Calculated properties

r²SCAN+rVV10 predicts that ZrIrSn [P-62c] has a volume per atom of 19.0 Å³ per atom. As measured, ZrIrSn (P-62m) has a volume of 18.88 Å³/atom (diffraction).
revPBE predicts that grossite monocalcium dialuminate has a volume per atom of 13.1 Å³ per atom. When it is measured, the volume is 12.32 Å³/atom (diffraction).
revTPSS gives rock-salt rubidium chloride [Fm-3m] a volume per atom of 37.4 Å³ per atom. When it is measured, the volume is 35.60 Å³/atom (diffraction).
r²SCAN+D4 predicts that L12 PdAu3 has a volume per atom of 16.6 Å³ per atom.
PBEsol predicts that L12 YPt3 [Pm-3m] has a volume per atom of 16.8 Å³ per atom. As measured, it has a volume of 16.84 Å³/atom (diffraction).
r²SCAN+rVV10 gives monoclinic digallium trisulfide [Cc] a volume per atom of 21.4 Å³ per atom. When Ga2S3 (Cc) is measured, the volume is 21.34 Å³/atom (294 K, diffraction).
vdW-DF3-opt2 predicts that HfAu2 [I4/mmm] has a volume per atom of 18.3 Å³ per atom.
BEEF-vdW predicts that Cs2HgSn3S8 [P2_12_12_1] has a volume per atom of 34.6 Å³ per atom. Measurements on Cs2HgSn3S8 (P212121) find a volume of 30.25 Å³/atom (293 K, diffraction).
vdW-DF-cx gives PdPb2 [I4/mcm] a volume per atom of 23.1 Å³ per atom. Experiment gives it a volume of 22.95 Å³/atom (diffraction).
r²SCAN predicts that L12 Pd3Sn [Pm-3m] has a volume per atom of 16.1 Å³ per atom. In the lab, Pd3Sn (Pm-3m) shows a volume of 15.71 Å³/atom (diffraction).
HSE06+D3 gives Cu2CoSnS4 [I-42m] (remark: D3 may have made this false) a volume per atom of 19.1 Å³ per atom. Experimentally, Cu2CoSnS4 (I-42m) has a volume of 19.63 Å³/atom (diffraction).
AM05 gives Mn3Sn [P6_3/mmc] a volume per atom of 13.2 Å³ per atom. In the lab, Mn3Sn (P63/mmc) shows a volume of 15.77 Å³/atom (diffraction).
optB88-vdW gives 9R-BaRuO3 [R-3m] a volume per atom of 13.9 Å³ per atom. As measured, it has a volume of 13.78 Å³/atom (diffraction).
vdW-DF2 predicts that Na2Be4(B2O5)(BO3)2 [P1] has a volume per atom of 10.0 Å³ per atom.
BEEF-vdW gives AlB2-type TaB2 [P6/mmm] a volume per atom of 9.2 Å³ per atom. In experiments on it, the volume is 8.93 Å³/atom (diffraction).
AM05 predicts that Co2Al5 [P63/mmc] has a volume per atom of 13.4 Å³ per atom. As measured, Co2Al5 (P63/mmc) has a volume of 13.67 Å³/atom (diffraction).